crystal; symmetry; case; experiment; method; remark; result
Au2RhSc; P4/mmm, tetragonal; substitutional Mg impurity at the Sc site (Mg(Sc)), 1 in every 8 substituted; -; r2SCAN+SOC; doubtful: it includes the strain energy of another functional's geometry; substitution energy 1.2 eV
LiO8; P-1, triclinic; substitutional Be impurity at the Li site (Be(Li)), 1 in every 4 substituted; -; MACE-MPA-0 (machine-learned potential); doubtful: it includes the strain energy of another functional's geometry; substitution energy -0.3 eV
AlLi2Pt; F-43m, cubic; -; -; DFT (PBEsol); -; "DOS near E_F (about ±0.2 eV) 0.338 states/eV per atom; ⟨v_F⟩ 8.660 10⁵ m/s"
InAl3As3Sb; Amm2; neutral Al-on-As antisite (next to 3 Al and 1 In), 32-atom cell, from the pure elements; -; DFT (r2SCAN); -; formation enthalpy 3.4 eV
Zr2FeSi2; C2/m; (010) surface, 5.8 Å film; -; DFT (PBEsol); -; electron work function 4.1 eV
PtSe8SnZr2; P3m1, trigonal; -; -; r2SCAN+D3(BJ); -; "cell parameter a 3.773 Å; unit cell dimension c 23.95 Å"
Al5Ca4NiO13; P1, triclinic; dopants close together; -; mTASK; -; "total magnetic moment per cell 6 Bohr magnetons; maximum spin magnetic moment on a single atom 2.097 Bohr magnetons"
Gd2O7Sn2; Fd-3m, cubic; -; ordered moment = 6 μB (pyrochlore, for Gd, 0.1 K, powder neutron diffraction); DFT (PBEsol); -; maximum spin magnetic moment on a single atom 6.858 Bohr magnetons
SnZr2; Pnma, orthorhombic; (100) surface plane, 11.8 Å thick; -; WC; -; computed energy band gap 0.0 eV
IO2PbSb; P21/m, monoclinic; -; -; PBEsol+D3(BJ); doubtful: it includes the strain energy of another functional's geometry; formation energy -1.3 eV/atom
Co2Ag2Cu; R3m; (11-20) surface, 4.0 Å film; -; DFT (PBEsol); -; γ_surf 1.6 J m⁻²
B2Ir2Sr; Fddd, orthorhombic; -; -; DFT (r2SCAN); -; DOS near E_F (about ±0.4 eV) 0.173 states/eV per atom
AlAu2BaSn; P4/nmm, tetragonal; neutral Sn-on-Au antisite (Sn(Au)) (9-fold site), supercell of 30 atoms; -; r2SCAN+SOC; doubtful: a label or description may not fit the structure that was computed; DOS near E_F (about ±0.4 eV) 0.459 states/eV per atom
BeO; P63/m; neutral He interstitial, 36-atom cell, Be-rich; -; DFT (r2SCAN); -; formation enthalpy 0.3 eV
Au3Y4Zn; P4/mmm, tetragonal; (110) surface plane, 7.5 Å thick; -; r2SCAN+SOC; -; electron work function 3.4 eV
Fe3MnN4; I-42m, tetragonal; substitutional Cu impurity at the Mn site (Cu(Mn)), 1 in every 4 substituted; -; DFT (r2SCAN); -; DOS near E_F (about ±0.4 eV) 0.589 states/eV per atom